Simulation summary

MgCdZn₂S₄ in P3m1 (P3m1 atomic arrangement with 30% mixed pairs) was studied in r²SCAN, where its formation energy per atom equals -1.08 eV/atom.
CoVTe₄ in Cmmm was studied in PW91, where its formation energy per atom equals 0.01 eV/atom.
Within GGA-PBEsol, Sr₂TiRuO₆ in P4/mmm (remark: doubtful: it includes the strain energy of another functional's geometry) is found to have a formation energy per atom of -2.60 eV/atom.
MnFe2Co3Ni6 in Pmm2 was studied in MACE-MPA-0 (machine-learned potential), where its formation energy per atom equals -0.06 eV/atom.
Within PET-MAD-S 1.6+D3(BJ) (machine-learned potential), YInN2 in P-3m1 is found to have a formation energy per atom of -1.05 eV/atom.
Within GGA-PBEsol, Co2NCl in P3m1 (remark: doubtful: it includes the strain energy of another functional's geometry) is found to have a formation energy per atom of 0.01 eV/atom.
GaB₃P₄ in P4̄3m was studied in GGA-PBEsol, where its formation energy per atom equals -0.22 eV/atom.
Within r²SCAN, Pb₂TeS in Cm is found to have a formation energy per atom of -0.56 eV/atom.
Measurements on ScB2 (P6/mmm) find a formation enthalpy of -63.3 kcal/mol (298 K). Within LAK, AlB2-type ScB2 in P6/mmm is found to have a formation energy per atom of -0.85 eV/atom.
KGdSeTe in R3m was studied in MACE-MPA-0+D3(BJ) (machine-learned potential), where its formation energy per atom equals -1.62 eV/atom.
LaPb₂TaO₆ in C2/m was studied in GGA-PBEsol, where its formation energy per atom equals -2.38 eV/atom.
Within r²SCAN, Mn2ZrSnO6 in R3 (remark: doubtful: it includes the strain energy of another functional's geometry) is found to have a formation energy per atom of -2.46 eV/atom.
Within GGA-PBE, CsTeSeO6 in Imma is found to have a formation energy per atom of -0.93 eV/atom.
Within GGA-PBEsol, CdAl₂CGe in P3m1 (remark: doubtful: it includes the strain energy of another functional's geometry) is found to have a formation energy per atom of 0.25 eV/atom.
Zr₆NiZn in Pm3̄ was studied in GGA-PBE (remark: doubtful: it includes the strain energy of another functional's geometry), where its formation energy per atom equals -0.08 eV/atom.
cubic perovskite barium metagermanate (optimized from Pm-3m input geometry) was studied in MACE-MPA-0 (machine-learned potential), where its formation energy per atom equals -2.20 eV/atom.
Within PET-OMAD-S (machine-learned potential), SnSi₄Ge₅ in Cm is found to have a formation energy per atom of 0.04 eV/atom.
WMoS₄ in Pm was studied in r2SCAN+rVV10 (remark: doubtful: it includes the strain energy of another functional's geometry), where its formation energy per atom equals -1.01 eV/atom.
indium monobismuthide in Pmmn was studied in DFT-LDA, where its formation energy per atom equals -0.01 eV/atom.
When SrO (Fm-3m) is measured, the formation enthalpy is -3.068 eV/atom (298 K, Kubaschewski thermochemical tables). Within MS2, strontium monoxide in P6₃/mmc (wurtzite starting geometry) (remark: doubtful: it includes the strain energy of another functional's geometry) is found to have a formation energy per atom of -2.69 eV/atom.
AlB₆N₄Sb₃ in Cm was studied in PET-MAD-S 1.6 (machine-learned potential), where its formation energy per atom equals -0.34 eV/atom.
Within DFT-LDA, AuPdSn₂ in P3̄m1 (remark: doubtful: it includes the strain energy of another functional's geometry) is found to have a formation energy per atom of -0.36 eV/atom.
Experimentally, HgS (F-43m) has a formation enthalpy of -53.6 kJ/mol (metacinnabar, 298.15 K). β-mercury(II) sulfide was studied in r²SCAN, where its formation energy per atom equals -0.19 eV/atom.
SrNbSbS6 in P312 was studied in MACE-MPA-0 (machine-learned potential), where its formation energy per atom equals -0.78 eV/atom.
GeSi₃O₈ in Immm was studied in SevenNet-l3i5 (machine-learned potential), where its formation energy per atom equals -2.35 eV/atom.
Within TPSS, PbSi4C3Ge2 in R3m (remark: doubtful: it includes the strain energy of another functional's geometry) is found to have a formation energy per atom of 0.08 eV/atom.
Within SevenNet-0 (machine-learned potential), L12 VRh₃ is found to have a formation energy per atom of -0.34 eV/atom.
SbTaSe₄ in Cmmm was studied in GGA-PBE, where its formation energy per atom equals -0.30 eV/atom.
LuNi4As2 in P42/mnm was studied in GGA-PBE, where its formation energy per atom equals -0.61 eV/atom.
Within PBE+D3(BJ), MgSn₅O₆ in Cm is found to have a formation energy per atom of -1.52 eV/atom.
Within PBE+D3(BJ), Ga4TeSe2S in P3m1 (P3m1 order with 12% unlike pairs) is found to have a formation energy per atom of -0.51 eV/atom.
Within MACE-MPA-0 (machine-learned potential), Cu₂SnGeO₄ in P3̄m1 is found to have a formation energy per atom of -1.03 eV/atom.